Computed values

AlIn₂Zr₃ (P4/mmm, tetragonal)
functional: HSEsol
volume: 20.4 A^3/atom

CsCuK₄O₂S (P4/mmm, tetragonal)
functional: MS-B86bl
electron effective mass: 0.75 m₀

AgPdH3 (P63/mmc), on the lattice of KPdH3
functional: hybrid DFT (HSE06)
density of states N(E) averaged over approximately E_F ± 0.2 eV: 0.082 states/eV per atom

4H-zinc(II) sulfide, at a pressure of 5 GPa
functional: Stillinger-Weber (force field)
volume: 18.9 A^3/atom
measured: ZnS (4-layer polytype, P63mc) at ambient pressure: volume = 19.81 Å³/atom (diffraction)